Simulation summary

With DD-r2SCANH, we obtain for the calcium magnesium lanthanum oxide CaMgLa₂O₅ (space group No. 71) a theoretical minimum direct band gap of 5.135 eV.
Calculations on K4Li2AlGaP4 (space group I222) (+1.5% biaxial strain in the (001) plane, other dimensions held) with mBEEF yield a theoretical minimum direct band gap of 2.373 eV.
With MS0, we obtain for stannite Cu2CdSnS4 (space group I-42m) (-0.5% uniaxial strain along [100]) a theoretical minimum direct band gap of 0.211 eV. When unstrained Cu2CdSnS4 (tetragonal, I-42m) is measured, the band gap is 1.38 eV.
Calculations on C3H9ClSi (space group P21/m) (at 1.5 GPa) with DFT (LDA) yield a theoretical minimum direct band gap of 5.806 eV.
With DFT-r2SCAN, we obtain for ScAl3BN5 (space group R3m) a theoretical minimum direct band gap of 3.475 eV.
Calculations on ordered InP₀.₈Sb₀.₂ (space group No. 119) (-0.75% uniaxial strain along [001]) with PBE0 yield a theoretical minimum direct band gap of 1.335 eV.
Calculations on C2H8ClNOGe (space group P-1) with GW (G0W0 from PBEsol) yield a theoretical minimum direct band gap of 6.615 eV.
With DFT-HSE06, we obtain for the barium strontium antimonide Ba₂SrSb₂ (space group No. 164) a theoretical minimum direct band gap of 1.097 eV and a directionally averaged hole effective mass (harmonic mean) of 0.306 m₀.
With HSEsol, we obtain for ZnAlSbS (space group No. 160) a theoretical minimum direct band gap of 0.526 eV.
Calculations on K₂MgIBr₃ (space group No. 71) (at 1.5 GPa) with DFT-HSE06 yield a theoretical minimum direct band gap of 4.964 eV.
Calculations on Pd₂Si₅GeP₄ (space group No. 1) (-4.5% uniaxial strain along [010]) with DFT-HSE06 yield a theoretical minimum direct band gap of 1.336 eV, a strain energy E_s of 21.52 meV atom⁻¹ and a σ_uniaxial (tensile > 0) of -8.780 GPa.
With RS-DDH, we obtain for the yttrium tungsten nitride YWN₃ (space group No. 26) a theoretical minimum direct band gap of 2.645 eV and a median ħω of optical transitions of 5.899 eV.
Calculations on orthorhombic LaInO3 (space group Pnma) (+2.4% biaxial strain in the (001) plane) with HSE06@PBE yield a theoretical minimum direct band gap of 4.021 eV.
With DFT-PBEsol, we obtain for the lead telluride PbTe (space group No. 186) (on the lattice of HgTe) a theoretical minimum direct band gap of 0.312 eV. In experiments on unstrained PbTe (rocksalt, Fm-3m), the smallest direct gap is 0.32 eV (300 K, direct).
With r2SCAN+D3(BJ), we obtain for LiAuCl2 (space group R-3m) a theoretical minimum direct band gap of 3.764 eV.
With SOGGA11-X, we obtain for Gd2S3-type Y₂O₃ a theoretical minimum direct band gap of 6.418 eV. Experiment gives Y2O3 (cubic, Ia-3) a band gap of 5.6 eV.
Calculations on Pb₂AuO₂I (space group No. 166) with DFT-HSE06 yield a theoretical minimum direct band gap of 2.719 eV.
With optB88-vdW, we obtain for HfNF (space group No. 166) a theoretical minimum direct band gap of 2.495 eV.
Calculations on CdMg₂S₂Se (space group No. 160) with DFT-PBEsol yield a theoretical minimum direct band gap of 1.529 eV.
Calculations on Sc₃InGa₂Al₄Sb₁₀ (space group No. 5) with DFT-r2SCAN yield a theoretical minimum direct band gap of 0.765 eV.
Calculations on the hafnium tin sulfide HfSnS₄ (space group No. 164) with HISS+SOC yield a theoretical minimum direct band gap of 2.872 eV.
With r2SCANh, we obtain for the yttrium bismuth indium oxide YBiIn₂O₆ (space group No. 187) a theoretical minimum direct band gap of 3.286 eV.
With DFT-r2SCAN, we obtain for chalcopyrite AgGaS2 (space group I-42d) (+3% uniaxial strain along [100]) a theoretical minimum direct band gap of 1.544 eV. When unstrained AgGaS2 (I-42d) is measured, the band gap is 2.73 eV.
Calculations on ordered RhI₂.₅Br₀.₅ (space group No. 8) with DFT-HSE06 yield a theoretical minimum direct band gap of 2.052 eV and a directionally averaged hole effective mass (harmonic mean) of 1.147 m₀.
With DFT-HSE06, we obtain for Cs₂KHS₂O₈ (space group No. 12) a theoretical minimum direct band gap of 7.132 eV.
With r2SCAN0, we obtain for β-GaS (+0.75% uniaxial strain along [11-20]) a theoretical minimum direct band gap of 3.686 eV. When unstrained GaS (hexagonal layered, P63/mmc) is measured, the smallest direct gap is 3.1 eV.
Calculations on InGaB₂As₄ (space group No. 1) with GW (G0W0 from HSE06) yield a theoretical minimum direct band gap of 0.860 eV.
With DSH, we obtain for the rubidium rhodium hydride Rb₃RhH₆ (space group No. 225) (at 3 GPa) a theoretical minimum direct band gap of 6.281 eV.
With DFT-r2SCAN, we obtain for the lead molybdenum oxide Pb₂MoO₅ (space group No. 107) a theoretical minimum direct band gap of 2.740 eV.
Calculations on Ca₂Pb₂SbPAs₂ (space group No. 1) with DFT-PBEsol yield a theoretical minimum direct band gap of 0.302 eV.
With HSE06@PBE, we obtain for the indium tungsten oxide In₆WO₁₂ (space group No. 148) (+1.2% uniaxial strain along [0001]) a theoretical minimum direct band gap of 3.611 eV.
With MN15, we obtain for wurtzite GaAs (space group P63mc) (+3% biaxial strain in the (11-20) plane) a theoretical minimum direct band gap of 2.011 eV. In the lab, unstrained GaAs (zincblende, F-43m) shows a band gap of 1.42 eV (300 K, spectroscopic ellipsometry).